trigonal ordered WSe₀.₇₅Te₁.₂₅ in P3m1, +0.8% biaxial strain in the (0001) plane; HSE06@PBE; computed E_gap: 1.03 eV
WZ GaAs; GGA-PBEsol; average volume per atom: 22.7 Å³ per atom [experiment: GaAs (F-43m): volume 22.59 Å³/atom (diffraction)]
Pb2SnS2Te in Imm2; AM05; average volume per atom: 28.4 Å³ per atom
β-CuSe, +1.5% uniaxial strain along [001]; r²SCAN; density of states N(E) averaged over approximately E_F ± 0.4 eV: 0.337 states/eV per atom; strain energy: 1.459 meV/atom; σ (uniaxial, tension positive): 1.644 GPa